Simulation summary

* Sc4Mg3Cu (P4/mmm, tetragonal): PBEsol bulk modulus 56 GPa
* Ca2MoO4 (Pbca, orthorhombic): r²SCAN net magnetic moment μ 0.00 Bohr magnetons per atom
* Sr2Pt2Cd (Immm, orthorhombic), (112) face: r²SCAN work function Φ 2.88 eV
* NaAu3Ge (Pa-3, cubic): r²SCAN D_calc 12.14 g/cm^3, decomposition energy (negative if stable) -11 meV per atom, cohesive energy 3.30 eV/atom, electronic DOS g(EF) 0.11 per eV per atom
* RuMo7(P2O7)8 (P-1, triclinic): r²SCAN+U (remark: the magnetic order is undecided) net magnetic moment μ 0.10 Bohr magnetons per atom
* LaPd2Ga3 (P6/mmm, hexagonal): PBEsol formation energy per atom -0.79 eV/atom
* SnNb2(CP3O12)(PO4)3 (R3, rhombohedral): r²SCANh formation energy per atom -2.23 eV/atom
* Bi3SiO7 (P63, hexagonal): r²SCAN (remark: with most of the surface rearranged) elongation of the equilibrium crystal shape 1.48, flatness of the minimum-surface-energy crystal shape 1, area fraction of the dominant facet family in the Wulff shape 56 %, mean specific surface energy of the Wulff polyhedron 0.361 J/m2, nanoparticle formation energy (size 5 nm) -1.607 eV/atom, sphericity of the Wulff shape 0.92
* Ni7InSi16 (Fm-3m, cubic): r²SCAN bulk modulus 139 GPa
* Ni6SiB2 (Immm, orthorhombic), Mg interstitial: r²SCAN (remark: with the framework broken) binding energy of a single interstitial Mg atom -3.21 eV
* Mg2Ga2Se2S3 (P-3m1, trigonal): r²SCAN+U, scaled to measurement Mn²⁺ luminescence energy from r2SCAN+U 1.69 eV
* NaTi4Te8 (R-3m, rhombohedral): r²SCAN+rVV10 modulus of rigidity 15 GPa, Young's modulus 38 GPa
* Rb2Bi4Se7 (P21/m, monoclinic), (001) face: r²SCAN E_vac − E_VBM 5.55 eV
* GaHf3N2 (P63/mmc, hexagonal), (10-10) face: r²SCAN work function Φ 3.31 eV
* FeNi8 (I4/mmm, tetragonal), (301) face: r²SCAN surface energy γ 2.22 J/m2
* baddeleyite-type NbON (P21/c), start: r²SCAN: G0W0@r²SCAN G0W0-corrected r2SCAN minimum direct band gap 2.71 eV, lowest direct bandgap relative to the fundamental bandgap (one-shot GW from r2SCAN) 0.16 eV; vs observed: NbON (P21/c): band gap = 2.1 eV (film)